Calculated properties

When cobalt monoboride in I4$_{1}$/amd, tetragonal (+0.5% biaxial strain in the (001) plane) is calculated with MACE-MPA-0 (machine-learned potential), the volume is 7.9 Å3/atom. In the lab, unstrained CoB (Pnma) shows a volume of 7.86 Å³/atom (diffraction). We ran PET-OMAD-S (machine-learned potential) on Li2CaAg2P2 in R-3m and found that its volume is 16.8 Å3/atom. We ran PET-OMat-S+D3(BJ) (machine-learned potential) on CsRb$_{2}$CdF$_{5}$ in Immm, orthorhombic (-1.5% biaxial strain in the (100) plane) and found that its ΔE vs. the undeformed cell is 2.164 meV atom⁻¹ and its average in-plane stress (σ$_{xx}$ + σ$_{yy}$)/2 (tensile > 0) is -1.118 GPa. When LaPb in Pm-3m, cubic is calculated with DFT (r2SCAN) (remark: doubtful: the cell is unstable against strain in DFT), the elastic constant C$_{11}$ is -6.24 GPa, the elastic constant C$_{12}$ is 77.92 GPa and the elastic constant C$_{44}$ is -23.49 GPa. We ran DFT (r2SCAN) on TiHf$_{2}$TaSi$_{4}$ in Pmmm, orthorhombic (-0.75% uniaxial strain along [100]) and found that its volume is 16.2 Å3/atom. We ran PET-OMAD-S (machine-learned potential) on ordered Ti$_{1.5}$Zr$_{0.5}$InC in P-3m1, trigonal and found that its B$_{0}$ is 122 GPa. When MgHfNbC in P2/m, monoclinic is calculated with MACE-MPA-0 (machine-learned potential), the G$_{VRH}$ is 50.93 GPa, the modulus of elasticity (Hill average) is 131.7 GPa, the Voigt-Reuss-Hill Poisson ratio ν$_{VRH}$ is 0.293, the longitudinal wave velocity of the polycrystalline aggregate is 4.840 km s⁻¹, the polycrystalline shear wave velocity is 2.619 km s⁻¹ and the elastic Debye temperature θ$_{D}$ is 337.1 K. When Sb5Ga2P6As in R3m is calculated with DFT (r2SCAN) (remark: doubtful: it includes the strain energy of another functional's geometry), the formation enthalpy is 0.08 eV atom⁻¹.